First-principles data

[PBEsol+D3] CaSn4Se6 (space group Cmm2, #35), (010) surface plane, 8.8 Å thick film: calculated E_gap = 0.00 eV
[PBEsol+DMFT] KFeAs (space group P4/nmm, #129): calculated E_gap = 0.00 eV
[HSE06] ordered Zr2Ga0.5Al0.5 (space group P4/mcc, #124), Zn atom occupying a Ga lattice site (ZnGa), substitution level 1/4: substitutional energy = 1.29 eV
[HSE06] Rh3Pd (space group P4/mmm), (110) surface, 7.6 Å film: calculated E_gap = 0.00 eV
[LDA] Ca4Mg (space group I4/m, #87), (001) surface plane, 10.0 Å thick film: electron work function = 2.90 eV
[r2SCAN] ordered Cu2HfSe2.5S0.5 (space group Pm, #6): absorption edge at α = 10 μm⁻¹ = 1.909 eV, power reflection coefficient at 589 nm = 38.07 %, 589 nm refractive index = 3.986, extinction coefficient κ (λ = 589 nm) = 0.940, 193 nm refractive index = 2.137, extinction coefficient κ (λ = 193 nm) = 1.663
[PBEsol] ScTiIrNi (space group F-43m, #216), neutral Sc-site vacancy (VSc), 32-atom simulation cell, with respect to the elemental phases: formation energy = 2.90 eV
[PBEsol] RbTcF6 (space group R-3m, #166) (remark: doubtful: the average over energy may be far from the value at the Fermi level itself, and can even change the other way): density of states within about 0.4 eV of the Fermi energy = 1.036 states/eV per atom
[PBEsol] CrNi3S4 (space group P-43m): V/N = 16.8 Å3/atom
[r2SCAN] rock-salt CrN (space group Fm-3m), (001) surface, 18.2 Å film (remark: not the ground state): density of states within about 0.2 eV of the Fermi energy = 0.301 states/eV per atom, spin polarisation of the electronic states near the Fermi level = 76.70 %, largest single-site spin moment (m_max) = 2.943 μB
[BEEF-vdW] Ca2AgZn4Ge3 (space group P-4m2), neutral Ge vacancy (4-fold site), 30-atom cell, from the pure elements (remark: doubtful: it includes the strain energy of another functional's geometry): formation energy = 0.97 eV
[PBEsol] TiFe3C (space group Pm-3m, #221), Hf atom occupying a Ti lattice site (HfTi), substitution level 1/8: substitutional energy = -0.01 eV
[HSE06] Ta2Mo5 (space group R-3m, #166), (0001) surface plane, 12.8 Å thick film: calculated E_gap = 0.00 eV
[r2SCAN] NbPt6Ni2 (space group C2/m, #12): shortest interatomic distance d_min = 2.641 Å
[r2SCAN] L12 TiCo3 (space group Pm-3m, #221), Ge atom occupying a Ti lattice site (GeTi), with 12.5% germanium (remark: doubtful): density of states within about 0.4 eV of the Fermi energy = 0.827 states/eV per atom, spin polarisation of the electronic states near the Fermi level = -73.63 %, total spin magnetic moment of the cell = 23.63 μB, largest single-site spin moment (m_max) = 1.327 μB
[HSE12] KNbO3 (space group Pm): calculated width of the largest electronic gap close to EF = 3.362 eV, calculated energy gap between occupied and unoccupied states = 3.362 eV
[r2SCAN] Y3Co2Ni (space group P4/mmm), (110) surface, 7.0 Å film: density of states within about 0.2 eV of the Fermi energy = 0.696 states/eV per atom, spin polarisation of the electronic states near the Fermi level = -13.36 %, largest single-site spin moment (m_max) = 1.544 μB
[PBEsol] AuSn3Sb2 (space group I4/mmm, #139), neutral Au-site vacancy (VAu), 30-atom simulation cell, with respect to the elemental phases: formation energy = 0.66 eV
[r2SCAN] Li2TeF6 (space group P312, #149): V/N = 11.7 Å3/atom
[HSE06] BeZn4S3Te2 (space group R3m, #160): calculated E_gap = 1.38 eV
[r2SCAN] Ti8Si (space group I4/mmm), (100) surface, 8.6 Å film: density of states within about 0.2 eV of the Fermi energy = 1.130 states/eV per atom
[GAM] Au2In3, (0001) film, about 13 Å thick: density of states within about 0.2 eV of the Fermi energy = 0.407 states/eV per atom
[BEEF-vdW] NbPt6Sn (space group P4/mmm, #123), neutral Pt-site vacancy (VPt) (next to 4 Nb and 8 Pt), 32-atom simulation cell, with respect to the elemental phases (remark: doubtful: it includes the strain energy of another functional's geometry): formation energy = 1.22 eV
[vdW-DF2] ε-indium monoselenide (space group P-6m2, #187), Au atom occupying a Se lattice site (AuSe) (site 1 of 2), substitution level 1/16 (remark: doubtful: the moment doesn't fit the electron count, so bands are partly filled on this k-mesh): calculated width of the largest electronic gap close to EF = 0.225 eV, calculated energy gap between occupied and unoccupied states = 0.000 eV [experiment: undoped InSe (P-6m2): band gap 1.31 eV (4 K, near-band-edge photoluminescence peak)]
[r2SCAN] ordered Ga2.5Al0.5N2P (space group P3, #143), S atom occupying a N lattice site (SN) (next to 1 Al and 3 Ga), substitution level 1/12: length of lattice vector a = 5.971 Å, c = 5.608 Å, average distance from the dopant site to its 4 nearest neighbors = 2.395 Å, change in cell volume per atom = 4.038 %
[GW (G0W0@HSE06)] Ag2HgSI2 (space group Cmc21, #36): calculated E_gap = 2.86 eV
[PBEsol] Cu9Zn2Ge (space group P4/mmm, #123), Cd atom occupying a Zn lattice site (CdZn), substitution level 1/8: density of states within about 0.4 eV of the Fermi energy = 0.293 states/eV per atom
[PBEsol+DMFT] HfCrP (space group P-62m): maximum long-time d-shell magnetic moment in the paramagnetic phase = 0.317 μB, largest instantaneous d-electron local moment = 1.913 μB, m*/m_band = 1.306
[HSE06+SOC] KBOC (K3B6O10Cl) (space group R3m, #160): calculated width of the largest electronic gap close to EF = 6.920 eV, calculated energy gap between occupied and unoccupied states = 6.920 eV
[r2SCAN] RbAuSe (space group Cmcm, #63): V/N = 32.9 Å3/atom [experiment: volume 31.76 Å³/atom (diffraction)]
[SevenNet-l3i5 (machine-learned potential)] In2CrAlO6 (space group R3, #146): V/N = 11.1 Å3/atom
[PBEsol] ordered Mg0.125Zn0.875S0.625Te0.375 (space group Cm, #8), Al atom occupying a Zn lattice site (AlZn) (site 4 of 7), substitution level 1/14: substitutional energy = 0.81 eV